{"formula": "niobium molybdenum nitride (NbMoN₂)", "sg": "Pmm2, No. 25", "xc": "DFT-PBEsol", "calculated band gap [eV]": 0.00}
{"formula": "silver niobate", "sg": "Cmcm, No. 63", "case": "-1% uniaxial strain parallel to [001]", "xc": "HSE06@PBE", "calculated band gap [eV]": 2.89, "observed": "unstrained AgNbO3 (Pbcm): band gap = 2.8 eV (polycrystal, UV-vis absorption)"}
{"formula": "hcp Ru", "sg": "P63/mmc", "xc": "r2SCAN+rVV10", "calculated band gap [eV]": 0.00, "observed": "band gap = 0 eV (hexagonal, a metal, no gap)"}
{"formula": "ordered Sc₀.₅Ga₀.₅N", "sg": "Pna2₁, No. 33", "case": "in the unit cell of ScAlN₂", "xc": "DFT-PBE", "calculated band gap [eV]": 3.22}
{"formula": "ordered In₀.₅Ga₀.₅Sb", "sg": "P3m1, No. 156", "case": "uniaxial [112̄0] strain of -3%, laterally clamped", "xc": "DFT-HSE06", "remark": "doubtful: the step to a band edge, which was taken from another method's bands, may not hold here", "calculated band gap [eV]": 0.00, "observed": "unstrained In0.5Ga0.5Sb (alloy, F-43m): band gap = 0.43 eV"}
{"formula": "HfSSe", "sg": "P3m1, No. 156", "xc": "DFT-r2SCAN", "calculated band gap [eV]": 0.87}
{"formula": "indium gallium aluminum antimonide (InGaAlSb₃)", "sg": "P3m1, No. 156", "xc": "DFT-r2SCAN", "calculated band gap [eV]": 0.21}
{"formula": "Th₂AsPTe₂", "sg": "P4̄m2, No. 115", "xc": "LAK", "calculated band gap [eV]": 0.00}
{"formula": "W₂O₃S₃", "sg": "Cmm2, No. 35", "case": "P = 4 GPa", "xc": "RPBE", "calculated band gap [eV]": 0.00}
{"formula": "ordered WS₁.₂₅Se₀.₇₅", "sg": "P3m1, No. 156", "case": "-3% (0001) biaxial strain, out-of-plane dimension fixed", "xc": "DFT (LDA)", "calculated band gap [eV]": 0.50}
{"formula": "cadmium tin selenide (CdSnSe₂)", "sg": "P4mm, No. 99", "case": "in the unit cell of CdSnS₂", "xc": "DFT (LDA)", "calculated band gap [eV]": 0.00}
{"formula": "cobalt zinc oxide (CoZn₅O₆)", "sg": "P3m1, No. 156", "case": "+2% (0001) biaxial strain, out-of-plane dimension fixed", "xc": "DFT-PBEsol", "calculated band gap [eV]": 0.00}
{"formula": "wurtzite cadmium telluride", "case": "P = 2 GPa", "xc": "mBJ", "calculated band gap [eV]": 1.97, "observed": "CdTe (P63mc): band gap = 1.47 eV (film, UV-Vis absorption)"}
{"formula": "iridium diselenide", "sg": "P3̄m1, No. 164", "case": "+2.4% equibiaxial strain in (0001)", "xc": "SCAN", "calculated band gap [eV]": 0.00, "observed": "unstrained IrSe2 (Pnma): optical gap = 1.0 eV (298 K, approximate)"}
{"formula": "Ba₄OBr₆", "sg": "P6₃mc, No. 186", "case": "uniaxial [0001] strain of -2.25%, laterally clamped", "xc": "DFT-PBEsol", "calculated band gap [eV]": 4.34}
{"formula": "BaPbTeSe", "sg": "R3m, No. 160", "case": "-0.5% uniaxial strain parallel to [0001]", "xc": "DFT-PBE", "calculated band gap [eV]": 1.57}
{"formula": "cadmium tin sulfide (CdSnS₃)", "case": "2D sheet, +1.5% equibiaxial in-plane strain", "xc": "PBE+D3", "calculated band gap [eV]": 0.00}
{"formula": "PtNi3", "sg": "P2/m", "xc": "DFT (LDA)", "calculated band gap [eV]": 0.00}
{"formula": "potassium indium hafnium oxide (KInHf₂O₆)", "sg": "P4/mmm, No. 123", "case": "P = 5 GPa", "xc": "DFT-PBEsol", "calculated band gap [eV]": 0.18}
{"formula": "lead gallium niobium oxide (Pb₂GaNbO₆)", "sg": "P4/mmm, No. 123", "case": "-0.5% equibiaxial strain in (100)", "xc": "DFT-PBEsol", "calculated band gap [eV]": 1.08}
{"formula": "ZnTe", "sg": "F-43m", "xc": "GW (G0W0@PBEsol)", "calculated band gap [eV]": 2.22, "observed": "band gap = 2.25 eV (cubic, 300 K)"}
{"formula": "CsLiSO", "sg": "P3m1, No. 156", "xc": "r2SCAN0", "calculated band gap [eV]": 2.83}
{"formula": "ordered Sn₀.₆Si₀.₄", "sg": "Cm, No. 8", "xc": "DFT-PBEsol", "remark": "doubtful: the gap is so narrow that the bands may be crossed or inverted", "calculated band gap [eV]": 0.07}
{"formula": "A-type lanthanum oxide", "case": "-1.5% equibiaxial strain in (0001)", "xc": "r2SCANh+D4", "calculated band gap [eV]": 5.17, "observed": "unstrained La2O3 (P-3m1): band gap = 6.0 eV (indirect, approximate)"}